Simulation summary

1. S2 Zr1, neutral Zr vacancy in a sheet, supercell of 36 atoms at an in-plane biaxial strain of -0.75%: DFT (PBEsol) height between the outermost atoms 2.945 Å, mean outward shift of the defect site's first shell of neighbours -0.129 Å, largest shift of a host atom 0.143 Å
2. AlN (Fm-3m): RPBE shear modulus (Hill average) 206.4 GPa, Young's modulus (Hill average) 482.5 GPa, elastic constant C11 401.0 GPa, elastic constant C12 163.5 GPa, elastic constant C44 298.9 GPa, Poisson's ratio (Hill average) 0.169 [experimental value: AlN (P63mc): shear modulus 127 GPa (typical polycrystalline ceramic, density 3.23 g/cm3), Poisson's ratio 0.24 (ceramic, substrate material); AlN (wurtzite, P63mc): Young's modulus 300 GPa (ceramic)]
3. Cd4 S1 Te5 Zn2 (P1, No. 1): HSE06@PBE computed band gap 1.51 eV
4. Ge1 Hf2 O6 (C222, No. 21), N atom occupying an O lattice site (next to 2 Hf), 4.17% N doping: DFT (PBE) net spin moment of the cell 1.004 μB
5. TaGe2 (P6222), (0001) surface, 6.7 Å film: PET-OMat-S (machine-learned potential) surface energy 1.51 J/m²
6. Ge1 S1 (R3m, No. 160), neutral Cu interstitial, 32-atom cell, S-rich growth conditions: optB88-vdW (remark: doubtful: it includes the strain energy of another functional's geometry) formation energy 2.37 eV
7. Ga2AlAsSb2 (P3m1), (11-20) surface, 6.4 Å film: SCAN ionization potential 5.04 eV
8. Al3 As5 Ga3 Sb1 (P3m1, No. 156), Si atom occupying a Ga lattice site (site 2 of 3), 16.7% Si doping: PBE+D3 computed gap between filled and empty levels 0.000 eV
9. InAu2BiSb2 (R3m): PET-OMat-S (machine-learned potential) elastic constant C44 4.23 GPa
10. Cd6 Se5 Te1 (P3m1, No. 156): r2SCAN meta-GGA lattice constant a 4.390 Å, lattice constant c 21.49 Å
11. B11 ZrAg (P4/nmm, No. 129), Au atom occupying an Ag lattice site, 1 out of 16: optB86b-vdW density of states within about 0.4 eV of the Fermi level 0.564 states/eV per atom
12. ordered Ge0.5Si0.5O2 (Cc, No. 9), (010) slab, 4.4 Å thick film: DFT (PBE) electron affinity 4.12 eV
13. Se1 Te1 (C2, No. 5), (100) slab, 11.1 Å thick film: DFT (PBE) ionization potential 5.29 eV
14. S2 W1 (P63/mmc, No. 194): HSE06 hybrid DFT (remark: doubtful: the step to a band edge, which was taken from another method's bands, may not hold here) computed widest gap near the Fermi level 1.477 eV, computed gap between filled and empty levels 1.477 eV [experimental value: band gap 1.35 eV (2H)]
15. rucklidgeite (PbBi2Te4) (R-3m), sheet, 2 layers: r2SCAN+rVV10 computed smallest direct gap 0.926 eV
16. ordered In0.5Ga0.5Se0.5Te0.5 (P3m1, No. 156), neutral Te vacancy (next to 3 Ga), supercell size: 32 atoms, reference: pure elements: PBE+D3 (remark: doubtful: it includes the strain energy of another functional's geometry) formation energy 2.48 eV
17. C1 Hf2 N1 (P4/mmm, No. 123), (110) slab, 6.8 Å thick film: DFT (PBEsol) surface energy 1.82 J/m²
18. InAlPSb (P-4m2), neutral P-on-Sb antisite, 32-atom cell: DFT (PBEsol) computed gap between filled and empty levels 0.126 eV
19. Co1 Ge1 Ir1 Si1 (P21, No. 4), (100) slab, 18.4 Å thick film: r2SCAN+rVV10 (remark: doubtful: it includes the strain energy of another functional's geometry) surface energy 1.99 J/m²
20. L12 Fe3Ga (Pm-3m), (111) surface, 6.3 Å film: DFT (PBE) work function 4.75 eV
21. Se4 Sn1 Ti1 (P-3m1, No. 164), neutral Se vacancy (next to 3 Ti), supercell size: 24 atoms, reference: pure elements: rev-vdW-DF2 (remark: doubtful: it includes the strain energy of another functional's geometry) formation energy 2.49 eV
22. hexagonal close-packed Pd, (10-10) slab, 14.1 Å thick film: MACE-MPA-0 (machine-learned potential) surface energy 1.36 J/m² [experimental value: Pd (fcc, Fm-3m): mean surface energy 2.1 J/m²]
23. ZnCo2S4 (I41/amd), Al substituting for Zn, 1 in 4: MACE-MPA-0 (machine-learned potential) substitution energy -0.59 eV
24. Ga1 O3 Sc1 (R3c, No. 161), (11-20) slab, 7.7 Å thick film: DFT (PBEsol) ionization potential 6.73 eV